Yb2InGe2 (P4/mbm): theory against experiment

Volume
- calculated, r2SCAN+rVV10: 22.23 Å³/atom
- calculated, r2SCAN meta-GGA: 22.64 Å³/atom
- experiment: 22.30 Å³/atom (120 K, diffraction)

Lattice constant c
- calculated, r2SCAN meta-GGA: 4.29 Å
- experiment: 4.303 Å (single crystal, 120 K, single-crystal X-ray diffraction)

Lattice constant a
- calculated, r2SCAN meta-GGA: 7.261 Å
- experiment: 7.199 Å (single crystal, 120 K, single-crystal X-ray diffraction)